Q: What does SCAN give for NbReS₂Se₂ in P6̄m2, #187?
A: The theoretical band gap Eg is 0.00 eV.

Task: estimate the HSE06@PBE result for ordered Ge₀.₂₅Si₀.₇₅O₂ in C2/m, #12 (+2.4% equibiaxial strain in (001)).
Answer: theoretical band gap Eg 5.30 eV

Q: What does PBE give for ScSi₂NbO₈ in I4̄m2, #119 (+1.2% equibiaxial strain in (001))?
A: The theoretical band gap Eg is 2.81 eV.

Q: What does PBE give for HfZr₂NbO₈ in P4̄m2, #115 (at 8 GPa)?
A: The theoretical band gap Eg is 0.00 eV.

Q: What does AM05 give for TiN (lattice fixed to that of HfN)?
A: The theoretical band gap Eg is 0.00 eV.
Experimentally, unstrained TiN (rock-salt (B1), Fm-3m) has a band gap of 0 eV (a metal, no gap).

Q: What does HSE06@PBE give for Ge3Si3N8 in Pm (+2% biaxial strain in the (100) plane)?
A: The theoretical band gap Eg is 4.08 eV.

Task: estimate the HSE06@PBE result for W₂MoO₉ in P3̄m1, #164 (-1.6% uniaxial deformation along [0001]).
Answer: theoretical band gap Eg 1.93 eV

Task: estimate the HSE06@PBE result for ordered MoS₀.₅Se₀.₅Te in P3m1, #156.
Answer: theoretical band gap Eg 0.76 eV

Task: estimate the PBE0 result for InS in P6₃/mmc, #194 (lattice fixed to that of InSe).
Answer: theoretical band gap Eg 1.92 eV
Experimentally, unstrained InS (orthorhombic, Pnnm) has a band gap of 2.11 eV (single crystal, 10 K, optical absorption).

Task: estimate the PBEsol result for Sc₃BSn in Pm3̄m, #221 (+2% uniaxial deformation along [111]).
Answer: theoretical band gap Eg 0.00 eV

Task: estimate the HSE06@PBE result for SrPbPI in Pmm2, #25 (lattice fixed to that of SrPbAsI).
Answer: theoretical band gap Eg 0.59 eV

Q: What does HSE06@PBE give for AlAsO4 in P3121 (on the lattice of AlPO4)?
A: The theoretical band gap Eg is 6.05 eV.

Q: What does WC give for SnSi in Pmma?
A: The theoretical band gap Eg is 0.00 eV.

Task: estimate the vdW-DF-C09 result for CuCoTiO₄ in Imma, #74.
Answer: theoretical band gap Eg 0.43 eV

Task: estimate the WC result for LiSi₂ in P3̄m1, #164.
Answer: theoretical band gap Eg 0.00 eV

Task: estimate the GLLB-SC result for ordered Ba₀.₅Sr₀.₅ZrO₃ in Fm3̄m, #225 (-2.4% equibiaxial strain in (001)).
Answer: theoretical band gap Eg 6.37 eV